First-principles data

Crystal  Space group  System  experiment  Method  Remark  Result
Ti$_{2}$CoNi$_{2}$Si$_{4}$  No. 164  -  -  DFT (r2SCAN)  -  lattice parameter a 3.869 Å; cell length c 9.572 Å; volumetric mass density 5.144 g/cm³; mean NN distance 2.344 Å
CrRu$_{3}$  No. 59  -  -  DFT-PBEsol  -  lattice parameter a 4.192 Å; unit-cell parameter b 5.324 Å; cell length c 4.610 Å; volumetric mass density 11.46 g/cm³; mean NN distance 2.583 Å
C6Cl2N2S4  P21/c  at 4 GPa  C6Cl2N2S4 (P21/c): a = 3.85, b = 7.958, c = 15.528 Å (293 K, X-ray diffraction, on the paper's own axes)  r2SCAN+D3(BJ)  -  lattice parameter a 3.510 Å; unit-cell parameter b 7.513 Å; cell length c 15.20 Å; volumetric mass density 2.509 g/cm³; mean NN distance 1.486 Å; minimum first-shell distance around S 1.626 Å
CaMn$_{2}$Sb$_{2}$  No. 164  biaxially strained by +2% in the (0001) plane  unstrained CaMn2Sb2 (P-3m1): a = 4.52, c = 7.456 Å (single crystal, 120 K, single-crystal XRD)  DFT-PBEsol  not the ground state  lattice parameter a 4.258 Å; cell length c 7.427 Å; volumetric mass density 5.604 g/cm³; mean NN distance 2.694 Å; minimum first-shell distance around Ca 3.142 Å; maximum distance from Ca to its first-shell neighbors 3.142 Å
ordered Sn$_{0.2}$Ge$_{0.8}$Te  No. 8  uniaxial strain ε = -2% along [100]  -  DFT-PBEsol  -  lattice parameter a 7.294 Å; unit-cell parameter b 4.214 Å; cell length c 17.82 Å; volumetric mass density 6.409 g/cm³; mean NN distance 2.879 Å; minimum first-shell distance around Te 2.848 Å
C28H10F8S4  P21/c  -  a = 6.258 Å (single crystal, 153 K, single-crystal X-ray diffraction, on the paper's own axes)  HSE06+D3  -  lattice parameter a 6.258 Å; unit-cell parameter b 5.110 Å; cell length c 36.94 Å; volumetric mass density 1.779 g/cm³; mean NN distance 1.274 Å; lattice parameter β (conventional cell) 98.02 degrees
PbS$_{2}$  No. 186  -  -  r2SCAN+rVV10  -  lattice parameter a 3.824 Å; cell length c 11.49 Å; volumetric mass density 6.191 g/cm³; mean NN distance 2.687 Å
Mg$_{2}$Zn$_{5}$O$_{7}$  No. 44  ordering with Imm2 symmetry, 29% of pairs unlike  -  hybrid DFT (HSE06)  -  lattice parameter a 3.238 Å; unit-cell parameter b 22.62 Å; cell length c 4.576 Å; volumetric mass density 4.831 g/cm³; mean NN distance 1.977 Å
MnSnS$_{4}$  No. 10  spin polarisation off  -  r2SCAN+rVV10  -  lattice parameter a 5.171 Å; unit-cell parameter b 3.473 Å; cell length c 6.241 Å; volumetric mass density 4.476 g/cm³; mean NN distance 2.332 Å
ordered In$_{0.6}$Al$_{0.4}$P$_{0.4}$Sb$_{0.6}$  No. 160  uniaxial strain ε = -1.2% along [1$\bar{1}$00]  -  DFT (r2SCAN)  -  lattice parameter a 4.312 Å; cell length c 53.27 Å; volumetric mass density 4.757 g/cm³; mean NN distance 2.582 Å; minimum first-shell distance around Al 2.361 Å; maximum distance from Al to its first-shell neighbors 2.663 Å
ordered ZrS$_{0.2}$Se$_{1.8}$  No. 156  biaxially strained by -1% in the (0001) plane  -  HSE06+D3  -  lattice parameter a 3.725 Å; cell length c 31.53 Å; volumetric mass density 5.254 g/cm³; mean NN distance 2.658 Å; minimum first-shell distance around Zr 2.556 Å; maximum distance from Zr to its first-shell neighbors 2.687 Å
Mn5Fe  Cm  -1.6% biaxial strain in the (100) plane  -  DFT (r2SCAN)  -  lattice parameter a 9.071 Å; unit-cell parameter b 2.410 Å; cell length c 5.719 Å; volumetric mass density 9.043 g/cm³; mean NN distance 2.378 Å; minimum first-shell distance around Mn 2.365 Å
IrB  No. 63  -  -  DFT (r2SCAN)  -  lattice parameter a 3.990 Å; unit-cell parameter b 5.853 Å; cell length c 3.935 Å; volumetric mass density 14.68 g/cm³; mean NN distance 2.102 Å; minimum first-shell distance around B 2.102 Å
ordered Cd$_{0.8}$Mg$_{0.2}$O  No. 160  pressure: 8 GPa  -  DFT (r2SCAN)  -  lattice parameter a 3.397 Å; cell length c 43.63 Å; volumetric mass density 6.329 g/cm³; mean NN distance 2.080 Å; average Mg-site bond length (4 nearest neighbors) 1.997 Å
Ba$_{2}$PtFeZn$_{6}$  No. 225  pressure: 2 GPa  -  DFT (r2SCAN)  -  lattice parameter a 9.531 Å; volumetric mass density 7.042 g/cm³; mean NN distance 2.525 Å; minimum first-shell distance around Pt 2.475 Å; maximum distance from Pt to its first-shell neighbors 2.475 Å; (V − V$_{0}$)/V$_{0}$ -2.755 %
Y6WS12  R-3  -2.4% biaxial strain in the (0001) plane  -  hybrid DFT (HSE06)  -  lattice parameter a 11.37 Å; cell length c 11.54 Å; volumetric mass density 4.254 g/cm³; mean NN distance 2.524 Å; minimum first-shell distance around Y 2.612 Å; maximum distance from Y to its first-shell neighbors 3.016 Å
ordered Mg$_{0.75}$Cd$_{0.25}$O  No. 47  -  -  DFT (r2SCAN)  -  lattice parameter a 3.057 Å; unit-cell parameter b 4.385 Å; cell length c 6.207 Å; volumetric mass density 4.976 g/cm³; mean NN distance 2.119 Å
YSc$_{2}$Al$_{2}$N$_{5}$  No. 160  biaxially strained by -2% in the (0001) plane  -  DFT (r2SCAN)  -  lattice parameter a 3.063 Å; cell length c 38.54 Å; volumetric mass density 4.816 g/cm³; mean NN distance 2.163 Å; minimum first-shell distance around Al 2.086 Å; maximum distance from Al to its first-shell neighbors 2.116 Å
double perovskite Ca$_{2}$LaNbO$_{6}$  -  uniaxial strain ε = -1% along [001]  -  DFT (r2SCAN)  -  lattice parameter a 5.649 Å; unit-cell parameter b 6.017 Å; cell length c 9.857 Å; volumetric mass density 4.866 g/cm³; mean NN distance 2.099 Å; minimum first-shell distance around Nb 1.981 Å
TaPtSSe$_{3}$  No. 156  -  -  r2SCAN+D3(BJ)  -  lattice parameter a 3.569 Å; cell length c 11.76 Å; volumetric mass density 8.253 g/cm³; mean NN distance 2.509 Å
Ru4FeAl3  P4/mmm  -1.5% uniaxial strain along [001]  -  DFT-PBEsol  -  lattice parameter a 4.197 Å; cell length c 5.851 Å; volumetric mass density 8.719 g/cm³; mean NN distance 2.551 Å; minimum first-shell distance around Ru 2.544 Å; maximum distance from Ru to its first-shell neighbors 2.976 Å
Re2GaC  P63/mmc  -  -  DFT (r2SCAN)  -  lattice parameter a 2.865 Å; cell length c 14.04 Å; volumetric mass density 15.12 g/cm³; mean NN distance 2.285 Å; minimum first-shell distance around Ga 2.708 Å; maximum distance from Ga to its first-shell neighbors 2.865 Å
C$_{7}$H$_{9}$N  No. 43  pressure: 1.5 GPa  C7H9N (Fdd2): a = 13.782, b = 14.805, c = 6.317 Å (120 K, diffraction, on the paper's own axes)  HSE06+D3  -  lattice parameter a 13.12 Å; unit-cell parameter b 14.11 Å; cell length c 6.035 Å; volumetric mass density 1.274 g/cm³; mean NN distance 1.130 Å; minimum first-shell distance around H 1.081 Å
TiVPtS$_{6}$  No. 8  biaxially strained by -2% in the (010) plane  -  r2SCAN+D3(BJ)  -  lattice parameter a 12.59 Å; unit-cell parameter b 3.417 Å; cell length c 7.871 Å; volumetric mass density 4.984 g/cm³; mean NN distance 2.336 Å; minimum first-shell distance around Ti 2.337 Å